{"formula": "C2HgN2S2", "sg": "C2/m, No. 12", "case": "pressurized to 2 GPa", "xc": "r²SCAN+D3(BJ)", "lowest optical phonon at the zone centre (negative if imaginary) [cm⁻¹]": 27.66}
{"formula": "TlF", "sg": "P4/nmm, No. 129", "case": "pressurized to 2 GPa", "xc": "vdW-DF3-opt2", "lowest optical phonon at the zone centre (negative if imaginary) [cm⁻¹]": 41.08}
{"formula": "ZnIn2SnN4", "sg": "I-4, No. 82", "xc": "LDA", "lowest optical phonon at the zone centre (negative if imaginary) [cm⁻¹]": 128.9}
{"formula": "Ba2Ag3In", "sg": "Cm, No. 8", "xc": "PET-OMat-S (machine-learned potential)", "lowest optical phonon at the zone centre (negative if imaginary) [cm⁻¹]": 43.38}
{"formula": "greenockite (CdS)", "xc": "PBEsol", "lowest optical phonon at the zone centre (negative if imaginary) [cm⁻¹]": 44.07, "mean lattice thermal conductivity at 300 K [W/(m K)]": 14.10, "lattice thermal conductivity across the c axis at 300 K [W/(m K)]": 13.86, "lattice thermal conductivity along the c axis at 300 K [W/(m K)]": 14.57, "mean lattice thermal conductivity at 300 K with a single isotope of each element [W/(m K)]": 14.85, "experiment": "thermal conductivity 15.91 W/(m K) (298 K), thermal conductivity 14 W/(m K) (greenockite, in the basal plane), thermal conductivity 16 W/(m K) (greenockite, along c)"}
{"formula": "In3Sn2", "sg": "P-3m1, No. 164", "xc": "PBEsol", "lowest optical phonon at the zone centre (negative if imaginary) [cm⁻¹]": 48.23}
{"formula": "Zn2SnO4", "sg": "I-42m, No. 121", "xc": "PBEsol", "lowest optical phonon at the zone centre (negative if imaginary) [cm⁻¹]": 121.8, "mean lattice thermal conductivity at 300 K [W/(m K)]": 7.080, "lattice thermal conductivity across the c axis at 300 K [W/(m K)]": 5.229, "lattice thermal conductivity along the c axis at 300 K [W/(m K)]": 10.78, "mean lattice thermal conductivity at 300 K with a single isotope of each element [W/(m K)]": 7.223}
{"formula": "Mo2P3", "sg": "P-6m2, No. 187", "case": "(0001)-plane biaxial strain: +2.25%, cell clamped out of plane", "xc": "PBEsol", "lowest optical phonon at the zone centre (negative if imaginary) [cm⁻¹]": 140.3}
{"formula": "BSi2P", "sg": "I-42d, No. 122", "case": "pressurized to 12 GPa", "xc": "r2SCAN", "lowest optical phonon at the zone centre (negative if imaginary) [cm⁻¹]": 207.7}
{"formula": "Ti2Pt2GeSi", "sg": "R3m, No. 160", "case": "under biaxial strain of -3% in the (0001) plane", "xc": "PBEsol", "lowest optical phonon at the zone centre (negative if imaginary) [cm⁻¹]": 63.83}
{"formula": "MoAu2Cu", "sg": "P4/mmm", "xc": "r2SCAN", "lowest optical phonon at the zone centre (negative if imaginary) [cm⁻¹]": 75.97}
{"formula": "SnGe2Si5", "sg": "I-42m", "xc": "r2SCAN", "lowest optical phonon at the zone centre (negative if imaginary) [cm⁻¹]": 98.14}
{"formula": "Ca4N2ClI", "sg": "P-6m2, No. 187", "case": "pressurized to 2 GPa", "xc": "PBEsol", "lowest optical phonon at the zone centre (negative if imaginary) [cm⁻¹]": 68.97}
{"formula": "Ag2InSnSb2", "sg": "R3m, No. 160", "case": "under uniaxial strain of -1.5% in the [0001] direction", "xc": "PET-OMat-S (machine-learned potential)", "lowest optical phonon at the zone centre (negative if imaginary) [cm⁻¹]": 26.07}
{"formula": "NiIn2", "sg": "Fm-3m, No. 225", "case": "(001)-plane biaxial strain: +2%, cell clamped out of plane", "xc": "SevenNet-l3i5 (machine-learned potential)", "lowest optical phonon at the zone centre (negative if imaginary) [cm⁻¹]": 102.7}
{"formula": "KLi2LaP2", "sg": "P-3m1, No. 164", "xc": "PET-OMat-S+D3(BJ) (machine-learned potential)", "lowest optical phonon at the zone centre (negative if imaginary) [cm⁻¹]": 93.68}
{"formula": "AlB2N3", "sg": "Cmc21", "case": "at 8 GPa", "xc": "PBEsol", "lowest optical phonon at the zone centre (negative if imaginary) [cm⁻¹]": 202.5, "mean lattice thermal conductivity at 300 K [W/(m K)]": 131.6, "mean lattice thermal conductivity at 300 K with a single isotope of each element [W/(m K)]": 137.9}
{"formula": "In2Al2P3Sb", "sg": "Cm", "case": "on the lattice of In2Al2As3Sb", "xc": "r2SCAN", "lowest optical phonon at the zone centre (negative if imaginary) [cm⁻¹]": 60.53}
{"formula": "InTa3B8", "sg": "P6/mmm, No. 191", "xc": "PBEsol", "lowest optical phonon at the zone centre (negative if imaginary) [cm⁻¹]": -52.87}
{"formula": "MnSi2", "sg": "P4/mmm, No. 123", "xc": "HSE06", "remark": "doubtful: differences from other cells or methods may come from unequal k-meshes, smearings or other settings", "lowest optical phonon at the zone centre (negative if imaginary) [cm⁻¹]": 212.7}
{"formula": "Sb3AlNAs3", "sg": "Cm", "case": "+3% biaxial strain in the (001) plane, other dimensions held", "xc": "PBEsol", "lowest optical phonon at the zone centre (negative if imaginary) [cm⁻¹]": 29.95}
{"formula": "YbPdAg4", "sg": "F-43m", "xc": "PBEsol", "lowest optical phonon at the zone centre (negative if imaginary) [cm⁻¹]": 35.83}
{"formula": "NOF", "sg": "P212121, No. 19", "xc": "rVV10", "lowest optical phonon at the zone centre (negative if imaginary) [cm⁻¹]": 42.32}
{"formula": "Be5Ti", "sg": "P6/mmm, No. 191", "xc": "HSE06", "lowest optical phonon at the zone centre (negative if imaginary) [cm⁻¹]": 292.2}
{"formula": "ZrSSe", "sg": "R-3m", "xc": "rVV10", "lowest optical phonon at the zone centre (negative if imaginary) [cm⁻¹]": 20.65}
{"formula": "ScMn2Si2", "sg": "I4/mmm, No. 139", "case": "at the lattice parameters of ErMn2Si2", "xc": "MACE-MPA-0 (machine-learned potential)", "lowest optical phonon at the zone centre (negative if imaginary) [cm⁻¹]": 154.4}
{"formula": "Al2PSb", "sg": "Pmc21, No. 26", "case": "under biaxial strain of -1% in the (001) plane", "xc": "r2SCAN", "lowest optical phonon at the zone centre (negative if imaginary) [cm⁻¹]": 57.19, "mean lattice thermal conductivity at 300 K [W/(m K)]": 33.57, "mean lattice thermal conductivity at 300 K with a single isotope of each element [W/(m K)]": 34.12}
{"formula": "beta-Sn", "sg": "I41/amd, No. 141", "case": "under uniaxial strain of -3.6% in the [100] direction", "xc": "PBEsol", "lowest optical phonon at the zone centre (negative if imaginary) [cm⁻¹]": 34.69, "electron-phonon coupling constant λ": 0.816, "electrons' mean free path at 300 K [nm]": 8.886, "experiment": "unstrained Sn (I41/amd): electron–phonon coupling constant 0.72 (inversion of superconducting tunnelling spectra)"}
{"formula": "chalcopyrite AgGaTe2", "case": "under biaxial strain of +1.5% in the (110) plane", "xc": "PBEsol", "lowest optical phonon at the zone centre (negative if imaginary) [cm⁻¹]": 33.14}
{"formula": "Ta2WMo2C5", "sg": "P3m1, No. 156", "xc": "PBEsol", "lowest optical phonon at the zone centre (negative if imaginary) [cm⁻¹]": 85.68, "resistivity from phonons at 300 K (in the basal plane) [μΩ cm]": 26.29, "resistivity from phonons at 300 K (along c) [μΩ cm]": 80.65, "electron-phonon coupling constant λ": 0.629, "electrons' mean free path at 300 K [nm]": 4.761}
{"formula": "L12 Pt3Ag", "sg": "Pm-3m, No. 221", "case": "under uniaxial strain of +2% in the [110] direction, other dimensions fixed", "xc": "EAM (force field)", "lowest optical phonon at the zone centre (negative if imaginary) [cm⁻¹]": 89.69}
{"formula": "Pd5Sn", "sg": "C2/m", "xc": "HSE06", "lowest optical phonon at the zone centre (negative if imaginary) [cm⁻¹]": 76.86}